DFT results

Calculations on AlInCs2F6 in Fm-3m with r²SCAN+rVV10 yield a hole self-trapping energy of 1.81 eV and a depth of the self-trapped hole's level of 3.78 eV.
Calculations on OsW6NbTa2 in P4/mmm with DFT (r2SCAN) yield a net moment of 0.00 μB/atom.
Calculations on GaPd12Te20Cl3 in P-3m1 with r²SCAN+rVV10 yield a density of 7.02 g/cm³, an energy above competing phases of 48 meV/atom, a cohesive energy of 3.49 eV/atom and a states at Fermi level of 0.42 per eV per atom.
Calculations on PtCa8Ge15O40 in C2 with r²SCANh yield a theoretical band gap of 4.14 eV.
With derived from HSE06, and from the study of self-trapping (r²SCAN, with the carrier's self-interaction removed), with any spin-orbit correction, we obtain for Ba8Hf8O23(O2) in Pmmm a theoretical band gap, with any spin-orbit shift, less the depth of the self-trapped hole's level of 3.40 eV.
With DFT (r2SCAN), we obtain for PdTi in Pnma a bulk modulus of 155 GPa.
Calculations on MoWSe2S2 in P-6m2 with hybrid DFT (HSE06) yield a theoretical band gap of 1.26 eV. In the lab, MoWSe2S2 (alloy, P63/mmc) shows an optical gap of 1.74 eV (nanostructure, UV-Vis absorbance).
Calculations on WSn4Ti15O40 in P1 with r²SCANh yield an energy of formation of -2.97 eV/atom.
Calculations on RuTiO3 in R-3 with QSGW yield a least direct gap by QSGW of 2.04 eV.
Calculations on trigonal BiPO4 with DFT (r2SCAN) yield a shear modulus of 42 GPa and a Young's modulus of 104 GPa.
Calculations on a neutral Mo vacancy in LiMoO2 in Pmmn with r²SCAN+U yield a change of the net moment by a vacancy of 0.00 μB.
Calculations on FeMnVTi in F-43m with DFT (r2SCAN) yield a shear modulus of 59 GPa and a Young's modulus of 144 GPa.
With learned potential, on a structure that it relaxed and DFT didn't, we obtain for the IrNi3Ge4 (012) surface in P21/m an adsorption energy of H by a learned potential, on a structure that it relaxed and DFT didn't of -0.33 eV, an adsorption energy of S by a learned potential, on a structure that it relaxed and DFT didn't of -1.03 eV and an adsorption energy of H less that of S by a learned potential, on a structure that it relaxed and DFT didn't of 0.70 eV.
With DFT (r2SCAN), we obtain for Pt3NiCs2Ge4 in P1 a shear modulus of 26 GPa and a Young's modulus of 69 GPa.
With r²SCANh, we obtain for Ti15PdZn16O48 in R3 a volume of 10.2 Å³/atom.
With G0W0 with spin-orbit coupling, we obtain for Be7HgTe8 in Pm a theoretical band gap of 1.75 eV.
With DFT (r2SCAN), we obtain for Tl2Fe4Ti5 in Cmmm an energy of formation of -0.09 eV/atom.
With DFT (r2SCAN), we obtain for the Re2MgN4 (100) surface in Pnnm an ionization energy of 2.30 eV.
With the study of adsorption in HSE06 (starting from r²SCAN's structures), we obtain for the W2InCuO8 (010) surface in C2/c (slab: large) an adsorption energy of CO by HSE06 of -0.75 eV.
With DFT (r2SCAN), we obtain for Au3CuY2Ca2Si4 in P-3m1 a volume of 20.9 Å³/atom.
Calculations on Ni6LiI12Br in R-3 with r²SCAN+rVV10 yield a theoretical band gap of 0.91 eV.
Calculations on Sn2BeMgP4 in I-4 with r²SCANh yield a theoretical least direct gap of 2.06 eV, a theoretical band gap with spin-orbit coupling of 1.95 eV, a density of 3.69 g/cm³ and an energy above competing phases of 31 meV/atom.
With DFT (r2SCAN), we obtain for the Ta3K3Si2O13 (0001) surface in P-62m (remark: may be polar) a surface energy of 1.24 J/m2.
Calculations on AlInCd4Mg12Tl2Se18 in Pm with DFT (r2SCAN) yield a volume of 27.3 Å³/atom.
With DFT (r2SCAN), we obtain for Al2Ni3Mg2 in I4/mmm a shear modulus of 59 GPa and a Young's modulus of 148 GPa.
Calculations on SnTaRu2 in I4/mmm with DFT (r2SCAN) yield a bulk modulus of 245 GPa.
With DFT-PBEsol, we obtain for Mg3V4Ru8Ge in Pm-3m a density of 8.92 g/cm³, an energy above competing phases of 41 meV/atom and a states at Fermi level of 0.57 per eV per atom.
With DFT (r2SCAN), we obtain for the Fe2Cr (01-11) surface in P-3m1 a work function of 4.87 eV.
With hybrid DFT (HSE06), we obtain for CuRb3O2 in P41212 a theoretical least direct gap of 3.07 eV and a theoretical band gap with spin-orbit coupling of 3.07 eV.
With DFT (r2SCAN), we obtain for the AcY2S4 (023) surface in Cmcm a work function of 3.37 eV.
Calculations on HgCu8Ba7Si16O48 in C2 with hybrid DFT (HSE06) yield a density of 4.32 g/cm³.
Calculations on HfRbAsSe in P21/m (elements: metals) with DFT (r2SCAN) yield an energy of the cheapest swap of two unlike atoms of 4.70 eV.